* tetragonal YAu2 (I4/mmm, tetragonal): SCAN lattice constant a 3.705 Å, length of lattice vector c 8.950 Å; vs expt.: a = 3.691, c = 8.959 Å (MoSi2 type)
* γ′-Fe4N (Pm-3m, cubic): LAK lattice constant a 3.860 Å; vs expt.: a = 3.8 Å (γ' (cubic))
* TaCl4 (C2/m): r²SCAN lattice constant a 12.261 Å, unit-cell edge length b 6.789 Å, length of lattice vector c 8.397 Å, lattice parameter β 131.26 degrees; vs expt.: a = 11.898, b = 6.775, c = 8.145 Å (diffraction cell quoted from ICSD 402406, on the paper's own axes)
* double perovskite Ba2YbTaO6: PBE0 lattice constant a 8.396 Å; vs expt.: a = 8.39 Å (diffraction)
* chalcocyanite (CuSO4): HSEsol lattice constant a 8.320 Å, unit-cell edge length b 6.634 Å, length of lattice vector c 4.845 Å; vs expt.: a = 8.396, b = 6.676, c = 4.827 Å (single crystal, 100 K, single-crystal X-ray diffraction, on the paper's own axes)
* Rb4Ge(P2S6)2 (C2/c): vdW-DF-cx lattice constant a 12.166 Å, unit-cell edge length b 7.997 Å, length of lattice vector c 23.614 Å, lattice parameter β 100.21 degrees
* orthorhombic OsSb2 (Pnnm, orthorhombic): PBE+D3 lattice constant a 5.964 Å, unit-cell edge length b 6.704 Å, length of lattice vector c 3.206 Å; vs expt.: a = 5.938, b = 6.696, c = 3.204 Å (298 K, diffraction, on the paper's own axes)
* LaRh (Cmcm): HSEsol lattice constant a 3.932 Å, unit-cell edge length b 11.193 Å, length of lattice vector c 4.127 Å
* TlTiO(PO4) (Pna21): revPBE+D3 (remark: D3 may have made this false) lattice constant a 13.132 Å, unit-cell edge length b 6.615 Å, length of lattice vector c 10.558 Å; vs expt.: a = 12.906, b = 6.468, c = 10.519 Å (293 K, diffraction, on the paper's own axes)
* LiCu3TiS4 (P-43m): HSEsol lattice constant a 5.451 Å; vs expt.: a = 5.506 Å (single crystal, 293 K, single-crystal X-ray diffraction)
* K2CuIn3Se6 (C2/c): HSE lattice constant a 11.583 Å, unit-cell edge length b 11.609 Å, length of lattice vector c 21.607 Å, lattice parameter β 97.75 degrees
* W (Im-3m): r²SCAN lattice constant a 3.169 Å; vs expt.: a = 3.165 Å (bcc, hydrogen annealed at 1400 C)
* CsCl-type ZrIr: r²SCAN lattice constant a 3.292 Å; vs expt.: a = 3.318 Å (B2)
* tetragonal TbVO4 (I4_1/amd, tetragonal): AM05 lattice constant a 7.157 Å, length of lattice vector c 6.252 Å; vs expt.: a = 7.177, c = 6.326 Å (powder)
* hexagonal TaMn2 (P6_3/mmc, hexagonal): r2SCAN+rVV10 lattice constant a 4.940 Å, length of lattice vector c 7.955 Å; vs expt.: a = 4.864, c = 7.943 Å (C14)
* monoclinic NbSe3 (P2_1/m, monoclinic): RPBE (remark: it relaxed far from the starting structure) lattice constant a 12.447 Å, unit-cell edge length b 3.538 Å, length of lattice vector c 16.878 Å, lattice parameter β 115.40 degrees